Simulation summary

[GGA-PBE] CaMg2Bi2 (P-3m1, No. 164): formation energy per atom = -0.56 eV per atom
[r²SCAN] NbRh (P6_3/mmc, No. 194): product of resistivity and electron mean free path in the ab plane = 9.040 10⁻¹⁶ Ω m², c-axis resistivity–mean free path product = 8.399 10⁻¹⁶ Ω m²
[HSE06@PBE] zinc-blende GaP (F-43m), at 0.5 GPa: calculated electronic band gap = 2.24 eV [experiment: GaP (sphalerite, F-43m) at ambient pressure: band gap 2.35 eV (298 K)]
[PET-OMat-S (machine-learned potential)] ScY2GaN4 (R-3m, No. 166): formation energy per atom = -1.33 eV per atom
[GGA-PBEsol] TiRu3Al2 (P-3m1, No. 164): lowest zone-centre optic mode frequency (negative when imaginary) = 176.4 cm-1, ρab (phonon-limited, 300 K) = 14.11 μΩ·cm, ρc (phonon-limited, 300 K) = 17.37 μΩ·cm, electron-phonon coupling constant λ = 0.268, electron mean free path λ (300 K) = 8.131 nm
[GGA-PBEsol] WCo2Al (P4/mmm, No. 123): elastic tensor component C13 = 172.2 GPa, elastic tensor component C33 = 365.6 GPa, elastic tensor component C44 = 184.3 GPa, intraband plasma frequency ωp (isotropic average) = 4.731 eV, intraband plasma energy for polarisation parallel to the basal plane = 4.835 eV, Drude plasma energy ħω_p along the c axis = 4.516 eV
[GFN1-xTB (tight binding)] zinc-blende BP (F-43m), at 2 GPa: calculated electronic band gap = 2.07 eV [experiment: BP (F-43m) at ambient pressure: band gap 2.1 eV]
[GGA-PBEsol] HfSnSe4 (I-4, No. 82): atomic volume = 30.2 Å³/atom
[HSE06@PBE] beta-cristobalite SiO2 (I-42d, No. 122), P = 4 GPa: calculated lowest direct band-gap energy E_dir = 8.302 eV [experiment: SiO2 (P42/mnm) at ambient pressure: optical gap 8.75 eV (single crystal, 290 K, optical absorption threshold)]
[PBE+D3(BJ)] CaC2-type BaO2: conduction-band effective mass = 0.55 mₑ
[WC] B1 YSe: DOS near EF (about ±0.2 eV) = 0.495 states/eV per atom, mean Fermi velocity ⟨vF⟩ = 8.491 10⁵ m/s, intraband plasma frequency ωp (isotropic average) = 6.502 eV, direction-averaged resistivity scaling figure of merit (ρ0λ) = 10.54 10⁻¹⁶ Ω m²
[LDA] AlB2-type VB2, P = 15 GPa: calculated electronic band gap = 0.00 eV [experiment: VB2 (P6/mmm) at ambient pressure: band gap 0 eV (a metal, no gap)]
[B3LYP] ZnS (F-43m), on the lattice of ZnSe: calculated electronic band gap = 2.86 eV [experiment: unstrained ZnS (sphalerite, F-43m): band gap 3.6 eV (at Γ)]
[LDA] SrMg2Sb2 (P-3m1, No. 164), in the CaMg2Sb2 lattice: conduction-band effective mass = 0.29 mₑ
[PBEsol on HSE06 bands+SOC] zinc-blende BN, P = 6 GPa: isotropically averaged electron mobility μe at 300 K = 1295 cm²/(V s), directionally averaged hole mobility at 300 K = 382.6 cm²/(V s) [experiment: BN (cubic, F-43m) at ambient pressure: electron mobility 200 cm²/(V s) (300 K), hole mobility 500 cm²/(V s) (300 K)]
[GGA-PBEsol] Mg3ZnO4 (Pm-3m, No. 221), ε_biax = -2% in the (001) plane: Voigt–Reuss–Hill shear modulus = 118.2 GPa, aggregate Young's modulus Y (VRH) = 291.6 GPa, strain energy per atom = 8.538 meV per atom, mean in-plane stress (negative in compression) = -6.985 GPa, VRH Poisson's ratio = 0.233